compound, symmetry, lab value, theory, V/N [Å^3/atom]
tetragonal Mn2Sb, P4/nmm, volume 18.17 Å³/atom (diffraction), rev-vdW-DF2, 16
perovskite barium zirconium sulfide, -, -, vdW-DF3-opt2, 25
zabuyelite (Li2CO3), C2/c, volume 9.74 Å³/atom (diffraction), r2SCANh, 10
CdI2-type MgI2, P-3m1, "volume 34.18 Å³/atom (150 K, diffraction)", r2SCAN+D4, 35